{"compound": "Ga2AlBP4", "space_group": "Pm", "system": "-4.5% biaxial strain in the (001) plane", "method": "GFN1-xTB (tight binding)", "V/N [Å3/atom]": 18.4}
{"compound": "Al4NPAs2", "space_group": "R3m", "method": "r2SCAN", "V/N [Å3/atom]": 18.9}
{"compound": "Hf2Zr3N5", "space_group": "R-3m", "system": "+2.4% uniaxial strain along [1-100]", "method": "PET-OMAD-S (machine-learned potential)", "V/N [Å3/atom]": 11.7}
{"compound": "AlCu", "space_group": "P-6m2", "system": "+2% uniaxial strain along [1-100]", "method": "MACE-MPA-0 (machine-learned potential)", "V/N [Å3/atom]": 13.6, "experiment": "unstrained AlCu (C2/m): volume = 14.03 Å³/atom (diffraction)"}
{"compound": "Al2CS", "space_group": "R3m", "method": "PBEsol", "V/N [Å3/atom]": 15.4}
{"compound": "Pb4SnSe5", "space_group": "I4/mmm", "method": "SevenNet-0 (machine-learned potential)", "V/N [Å3/atom]": 29.7}
{"compound": "Ca2MnVO6", "space_group": "P4/mmm", "method": "PBE", "V/N [Å3/atom]": 10.9}
{"compound": "antiperovskite Fe3NiN", "method": "SevenNet-l3i5 (machine-learned potential)", "V/N [Å3/atom]": 10.7}
{"compound": "Pb2Sn4Se3Te3", "space_group": "P2/m", "system": "-2.4% biaxial strain in the (001) plane", "method": "PBEsol", "V/N [Å3/atom]": 28.7}
{"compound": "SnGe2", "space_group": "P6/mmm", "method": "MACE-MPA-0 (machine-learned potential)", "V/N [Å3/atom]": 22.2}
{"compound": "GeSSe", "space_group": "P3m1", "method": "LDA", "V/N [Å3/atom]": 20.1}
{"compound": "Ir2NiSi6", "space_group": "Immm", "method": "LDA", "V/N [Å3/atom]": 14.3}
{"compound": "ZrNbCN", "space_group": "P4/mmm", "method": "MACE-MPA-0 (machine-learned potential)", "V/N [Å3/atom]": 11.8}
{"compound": "HfZrSe3Te", "space_group": "P3m1", "system": "-0.5% biaxial strain in the (0001) plane", "method": "r2SCAN+D3(BJ)", "V/N [Å3/atom]": 26.4}
{"compound": "LaCrGe3", "space_group": "P63/mmc", "system": "no spin", "method": "PBE", "V/N [Å3/atom]": 19.0, "experiment": "LaCrGe3 (P63/mmc): volume = 19.20 Å³/atom (295 K, diffraction)"}
{"compound": "ScLuAl2O6", "space_group": "P21/c", "system": "at 3 GPa", "method": "r2SCAN", "V/N [Å3/atom]": 10.9}
{"compound": "WVS4", "space_group": "R3m", "method": "PBE+D3(BJ)", "V/N [Å3/atom]": 16.8}
{"compound": "CdZn7Te8", "space_group": "R3m", "system": "+2% biaxial strain in the (0001) plane", "method": "PET-OMAD-S (machine-learned potential)", "V/N [Å3/atom]": 29.5}
{"compound": "RuFeTe2Se2", "space_group": "P2/m", "system": "+1% biaxial strain in the (100) plane", "method": "r2SCAN", "remark": "doubtful", "V/N [Å3/atom]": 20.2}
{"compound": "NbMoS3Se", "space_group": "P3m1", "method": "LDA", "V/N [Å3/atom]": 18.3}
{"compound": "Sn4S5TeSe2", "space_group": "Cm", "method": "PBEsol", "V/N [Å3/atom]": 25.2}
{"compound": "Ce3Ga", "space_group": "Pm-3m", "method": "PBEsol", "V/N [Å3/atom]": 23.2}
{"compound": "Ag2InTaO5", "space_group": "P4mm", "method": "CHGNet 0.3.0 (machine-learned potential)", "V/N [Å3/atom]": 15.1}
{"compound": "Cs2PtAuO6", "space_group": "Fm-3m", "method": "PW91", "V/N [Å3/atom]": 15.6}